Simulation summary

r2SCAN meta-GGA run on TiPdGe (space group P63mc, #186) finished: mean atomic volume = 15.9 Å3/atom; vs experiment: TiPdGe (P-62m): volume 15.52 Å³/atom (293 K, diffraction)